Simulation summary

orthorhombic SiS2 (Ibam), -4.5% biaxial strain in the (010) plane; rev-vdW-DF2; volume 23.0 Å³/atom; vs experiment: unstrained SiS2 (Ibam): volume 24.65 Å³/atom (diffraction)
ordered CuS0.5Te0.5 (No. 160); r²SCAN; volume 20.6 Å³/atom